r²SCAN run on Sc3Ni2Zn (space group P4/mmm) finished: lowest zone-centre optic mode frequency (negative when imaginary) = 93.57 cm^-1
PBEsol run on MgBe4SSe4 (space group I-4m2) finished: bulk modulus B0 = 74 GPa
SevenNet-0 (machine-learned potential) run on La2PtCuC (space group P4/mmm) finished: bulk modulus B0 = 68 GPa
r²SCAN run on SnHf2SiO8 (space group Immm) (remark: without LO-TO splitting) finished: maximum zone-center phonon frequency (no LO-TO splitting) = 829 cm^-1
PBEsol run on SrB2C2 (space group P4/mbm) finished: bulk modulus B0 = 134 GPa
LDA+U run on cubic CeO2, -4.5% biaxial strain in the (110) plane finished: atomic volume = 12.6 Å^3/atom; vs measured: unstrained CeO2 (Fm-3m): volume = 13.19 Å³/atom (295 K, diffraction)
r2SCAN+D3(BJ) run on AgH3NBr (space group P21/m) finished: average ε∞ = 3.447, directionally averaged long-wavelength refractive index = 1.857
r2SCAN+rVV10 run on RbBiSeTe (space group R3m) finished: calculated minimum direct band gap = 1.677 eV
r²SCAN run on LaLu3N2Se2F2 (space group Cm) finished: unit-cell parameter a = 13.26 Å, b lattice parameter = 3.805 Å, unit-cell parameter c = 9.553 Å, density = 7.801 g/cm^3, average nearest-neighbour interatomic distance = 2.375 Å, ∠(a, c) of the conventional cell = 128.4 degrees
mBEEF run on TiMo3Se2Te6 (space group P3m1), +1% uniaxial strain along [1-100] finished: density of electronic states g(E) within roughly 0.4 eV on either side of the Fermi level = 0.235 states/eV per atom
r²SCAN run on Cr2Ta2C3 (space group C2/m) (remark: without LO-TO splitting) finished: maximum zone-center phonon frequency (no LO-TO splitting) = 764 cm^-1
PET-MAD-S 1.6 (machine-learned potential) run on CdGaSbS (space group R3m) (remark: without LO-TO splitting) finished: maximum zone-center phonon frequency (no LO-TO splitting) = 292 cm^-1
rev-vdW-DF2 run on Ge3Si5 (space group P-4m2), +3.6% biaxial strain in the (110) plane finished: elastic strain energy = 23.82 meV per atom, mean in-plane stress σ∥ (positive = tensile) = 4.703 GPa
HSE06 run on B2PAs (space group P-4m2), +1.5% shear strain between [100] and [001] finished: calculated energy band gap = 1.74 eV
r²SCAN run on K4HClBr2 (space group P2/m), +1.5% biaxial strain in the (001) plane finished: unit-cell parameter a = 7.882 Å, b lattice parameter = 4.552 Å, unit-cell parameter c = 7.704 Å, density = 2.252 g/cm^3, average nearest-neighbour interatomic distance = 3.129 Å, shortest center-to-vertex distance in the Cl coordination polyhedron = 3.145 Å
SevenNet-l3i5+D3(BJ) (machine-learned potential) run on KNaO (space group P4/nmm) finished: heat of formation = -1.27 eV per atom
LAK run on MgO, +2% uniaxial strain along [001], other dimensions held finished: elastic strain energy = 3.049 meV per atom, σ (uniaxial, tension positive) = 5.554 GPa
r²SCAN run on MoAs2 (space group C2/m), started as C2 finished: transverse sound velocity vt of the polycrystalline aggregate = 3.446 km s⁻¹, θD from elastic constants = 442.6 K
LDA run on KSnSe3 (space group P-1) finished: heat of formation = -0.61 eV per atom
HISS run on CaPtGeSi2 (space group I4mm) finished: bulk modulus B0 = 110 GPa
PBEsol run on In2AgZn (space group Pm) finished: density of electronic states g(E) within roughly 0.2 eV on either side of the Fermi level = 0.315 states/eV per atom, GH = 19.55 GPa, aggregate Young's modulus Y (VRH) = 53.12 GPa, orientationally averaged unscreened plasma frequency = 8.189 eV, orientation-averaged ρλ product = 9.809 10⁻¹⁶ Ω m², ν (Hill average) = 0.359
PBEsol run on InP (space group I4/m), at 0.5 GPa finished: unit-cell parameter a = 10.19 Å, unit-cell parameter c = 3.238 Å, density = 5.765 g/cm^3, average nearest-neighbour interatomic distance = 2.564 Å, shortest center-to-vertex distance in the In coordination polyhedron = 2.880 Å, maximum distance from In to its first-shell neighbors = 3.238 Å; vs measured: InP (F-43m) at ambient pressure: density = 4.787 g/cm³ (300 K)
HISS run on antifluorite Mg2Si finished: calculated energy band gap = 0.71 eV; vs measured: band gap = 0.77 eV (extrapolated to 0 K)
HSE06 run on ilmenite-type MnGeO3 (space group R-3) finished: net spin moment = 0.00 μ_B/atom